formula, space group, case, functional, remark, atomic volume [A^3/atom], experiment
Pt2CuGa, P4/mmm, -, PBEsol, -, 14, -
CdPd₅AlGa, No. 107, -, PBEsol, -, 15, -
Rh₂NiCuAl₄, No. 38, -, r2SCAN, -, 13, -
Cu₂FeAlO₄, No. 149, -, PBEsol, doubtful: the cell isn't fully relaxed, 10, -
ZrSnS₂Se₂, No. 8, -3% (010) biaxial strain, r2SCAN, -, 25, -
SnPb₅Se₃TeS₂, No. 8, -, PBEsol, -, 28, -
MgZn3O4, Pm, -0.75% uniaxial strain along [001], PBEsol, -, 12, -
RuCo₂Ni₂Si₁₀, No. 160, -, r2SCAN, -, 13, -
simple cubic arsenic, -, -, vdW-DF3-opt2, -, 20, As (R-3m): volume 21.53 Å³/atom (diffraction)
Ta5Al, C2/m, -, HSE06, -, 18, -
LiZr4In, Cmmm, -, r2SCAN+SOC, -, 22, -
Ir₂Pt₅Ge₃Si₅, No. 160, -, PET-OMat-S (machine-learned potential), -, 18, -
trilithium tantalate (Li₃TaO₄), No. 51, -, PET-OMat-S (machine-learned potential), -, 10, Li3TaO4 (C2/c): volume 9.39 Å³/atom (diffraction)
RbMgBiCl₆, No. 149, -, PBEsol, -, 32, -
Co₄VGe, No. 26, -, PBEsol, "doubtful: the cells may differ in a second way, such as a distortion that only some of them made, so their differences needn't come from the stated change", 11, -
potassium acid fluoride (KHF₂), No. 194, -, PBEsol, -, 17, KHF2 (I4/mcm): volume 13.68 Å³/atom (diffraction)
rhombohedral BiAlO₃, -, -1% (101̄0) biaxial strain, r2SCAN, -, 11, -
K₂NaZnF₆, No. 87, -, WC, -, 15, -
Ga₃AlP₂As₂, No. 42, +0.5% (100) biaxial strain, PET-MAD-S 1.6+D3(BJ) (machine-learned potential), -, 21, -
lithium ytterbium sulfide (LiYbS₂), No. 166, -, BEEF-vdW, -, 20, -
BaMg₂Si₂O₇, No. 15, -, PET-MAD-S 1.6 (machine-learned potential), -, 13, volume 13.19 Å³/atom (diffraction)
Co₅PdMn₂, No. 160, -, SevenNet-l3i5 (machine-learned potential), -, 12, -
ZnN₆, No. 5, -1% (001) biaxial strain, r2SCAN, -, 14, -
NbHfSTe₃, No. 156, -, r2SCAN+rVV10, -, 27, -
K₆AsBi, No. 187, +1% (101̄0) biaxial strain, SCAN+rVV10, -, 41, -
Cu₃P₂O₈, No. 2, -, MACE-MPA-0 (machine-learned potential), not the ground state; doubtful: it relaxed to a cell whose proportions differ from the given one's by over 8%, 12, volume 10.82 Å³/atom (diffraction)
AgGa₂S₃I, No. 8, -, PET-MAD-S 1.6 (machine-learned potential), -, 25, -
TaTiMoPd, P4mm, -, r2SCAN, -, 16, -
NiZnGe₆N₆, No. 225, -, PBEsol, -, 31, -
Pb₂Ge₃O₈, No. 12, -, r2SCAN, -, 14, -
AuBGeS4, I-4, -, PBEsol, -, 19, -
aluminum orthoniobate (AlNbO₄), No. 13, -, PBEsol, -, 10, -